Calculations on rhombohedral CdRb₄AsP [R3m] (using the K₄CdAsP cell parameters) with HSE06@PBE yield a calculated energy band gap of 1.4 eV. Calculations on TiSi2C3 [I-4m2] with DFT-r2SCAN (remark: doubtful) yield a one-third of the trace of the high-frequency dielectric tensor of 9.753. With DFT-r2SCAN, we obtain for Ni [Fm-3m] a cell volume per atom of 11 Å3/atom. Experiment gives it a volume of 10.94 Å³/atom (diffraction). With DFT (LDA), we obtain for AuAg2In3 [Amm2] (-2% uniaxial strain along [100]) a cell volume per atom of 19 Å3/atom. With DFT-PBEsol, we obtain for tetragonal TiNb₂Hf₂C₅ [I4mm] a ΔHf of -0.8 eV/atom. Calculations on orthorhombic Al₂InPAs₂ [Imm2] with PET-OMAD-S (machine-learned potential) yield a ΔHf of -0.4 eV/atom. With DFT-PBEsol, we obtain for monoclinic CoMnSb₄ [P2/m] a cell volume per atom of 20 Å3/atom. With DFT-PBEsol, we obtain for tetragonal HfZrO₄ (HZO) [P-4m2] (-1.5% (100) biaxial strain) a calculated smallest direct gap of 4.221 eV. With GFN1-xTB (tight binding), we obtain for orthorhombic Al₄GaAs₅ [Imm2] a B0 of 65 GPa. With DFT (LDA), we obtain for a two-dimensional crystal of InTaPCl (in-plane εxx = εyy = +3%) (remark: doubtful) an EA of 4.3 eV. Calculations on orthorhombic Ba₂Li₂PAs [Pmm2] with DFT-PBE yield an isotropic aggregate VS of 2.400 km s⁻¹ and a Debye temperature from elastic wave velocities of 265.1 K. With SCAN, we obtain for monoclinic VZr₂HfN₄ [C2/m] a total magnetic moment per atom of 0.2 Bohr magnetons per atom. Calculations on rhombohedral Ga₂TeSe [R3m] (-2.25% (0001) biaxial strain, out-of-plane dimension fixed) with PBE+D3(BJ) yield a calculated energy band gap of 0.4 eV. Experiment gives GaTe0.5Se0.5 (alloy, monoclinic, C2/m) a band gap of 1.8 eV (nanostructure, photoluminescence). With WC, we obtain for hexagonal Cu₄Zr₃Ge₂ [P-62m] (+2% axial strain in the [1-100] direction) a calculated energy band gap of 0.0 eV. Calculations on orthorhombic Ni₃CoSi₈ [Cmmm] (+1% (001) biaxial strain) with DFT-PBEsol yield a unit cell dimension a of 7.646 Å, a unit-cell parameter b of 10.80 Å, a lattice parameter c of 3.765 Å, a density ρ of 4.909 g/cc, an avg. NN distance rNN of 2.314 Å and a minimum first-shell coordination distance d_min of Ni of 2.328 Å. With PBE+U, we obtain for rhombohedral NiCrBa₃O₆ [R-3c] a unit cell dimension a of 10.21 Å and a lattice parameter c of 11.12 Å.